Simulation summary

monoclinic HfO2 (P2_1/c, No. 14), (010) surface, t_film = 5.2 Å; PET-OMat-S (machine-learned potential); specific surface energy: 2.41 J m-2
Si3GeSn2 (I-4m2, No. 119), (100) surface, 6.2 Å thick hydrogen-passivated film; GGA-PBEsol; IP: 4.59 eV
Y3Al2 intermetallic (P4_2/mnm, No. 136); GGA-PBE; unit-cell edge length a: 8.245 Å; c: 7.630 Å; theoretical density: 4.107 g/cm^3; nearest-neighbor distance averaged over all atoms: 3.006 Å; minimum distance between any two atoms: 2.769 Å; vs expt.: a = 8.239, c = 7.648 Å; Y3Al2 (phase not stated): density 4.101 g/cm³ (X-ray density)
wurtzite AlAs, neutral Cu interstitial (Cu(i)), 36-atom cell, Al-rich growth conditions; DFT-LDA (remark: doubtful: it includes the strain energy of another functional's geometry); formation energy: 1.78 eV
2H-MoTe2 (P63/mmc), sheet, 3 layers; SCAN; IP: 4.91 eV; vs expt.: MoTe2 (P63/mmc): ionisation energy 4.9 eV ((0001) face, photoemission)
lithium aluminum gallium oxide Li3Al2GaO6 (C2/m, No. 12), (010) surface, t_film = 4.3 Å; GGA-PBEsol; IP: 5.46 eV
aluminum nitride AlN (F-43m, No. 216), (110) surface, t_film = 6.2 Å; HSE; computed minimum direct energy gap: 3.975 eV; vs expt.: AlN (F-43m): smallest direct gap 5.93 eV (film, spectroscopic ellipsometry)
perovskite CsCdF3, Ba on the Cs site (BaCs), 1/8 substitution; GGA-PBE (remark: doubtful); cell spin magnetic moment: 0.180 μ_B; highest spin magnetic moment among all atomic sites: 0.004 μ_B